Task: estimate the r2SCAN meta-GGA result for PbInRh2 in Fm-3m, #225.
Answer: volume per atom 18 Å^3/atom

Q: What does r2SCAN meta-GGA give for CdZnSe4C4N4 in I-4, #82?
A: The volume per atom is 22 Å^3/atom.
Experiment gives it a volume of 21.24 Å³/atom (291 K, diffraction).

Q: What does r2SCAN meta-GGA give for AlTlFr2F6 in Fm-3m, #225?
A: The volume per atom is 19 Å^3/atom.

Task: estimate the DFT (PBE) result for GaPd2Y in Pnma, #62.
Answer: volume per atom 19 Å^3/atom

Task: estimate the DFT (PBEsol) result for Fe2YGe2 in I4/mmm, #139.
Answer: volume per atom 16 Å^3/atom

Q: What does r2SCAN meta-GGA give for MgPH2Br in Pmmn, #59?
A: The volume per atom is 22 Å^3/atom.

Task: estimate the r²SCAN+rVV10 result for WCs2Cl6 in I4/mmm, #139.
Answer: volume per atom 29 Å^3/atom
Experiment gives WCs2Cl6 (Fm-3m) a volume of 29.87 Å³/atom (293 K, diffraction).

Q: What does r²SCAN+rVV10 give for RhTe6Cl3 in R-3c, #167?
A: The volume per atom is 29 Å^3/atom.

Task: estimate the r2SCAN meta-GGA result for RuMnSi in P-62m, #189.
Answer: volume per atom 13 Å^3/atom

Task: estimate the r²SCAN+D4 result for Si2H5O2Cl in P1, #1.
Answer: volume per atom 14 Å^3/atom

Task: estimate the r²SCAN+U result for Co8Ba8O23 in P1, #1.
Answer: volume per atom 14 Å^3/atom

Task: estimate the r²SCAN+U result for V2NbFeO8 in Imm2, #44.
Answer: volume per atom 11 Å^3/atom

Q: What does r2SCAN meta-GGA give for RhAsS in Pca21, #29?
A: The volume per atom is 16 Å^3/atom.

Task: estimate the r2SCAN meta-GGA result for CdCuPS4 in Pna21, #33.
Answer: volume per atom 21 Å^3/atom

Q: What does r²SCAN+U give for TiCrSiO5 in P-1, #2?
A: The volume per atom is 10 Å^3/atom.

Q: What does r²SCAN+U+rVV10 give for Cr2KF5 in P4/mmm, #123?
A: The volume per atom is 14 Å^3/atom.